Computed values

| crystal | symmetry | theory | result | observed |
|---|---|---|---|---|
| Cr5Si3 | I4/mcm | optB86b-vdW | V/N 12 Å3/atom | volume 12.18 Å³/atom (diffraction) |
| γ-N4Si3 | Fd-3m, no. 227 | PBE0 | computed VBM–CBM gap 5.5 eV | band gap 4.85 eV (powder, soft X-ray emission and absorption) |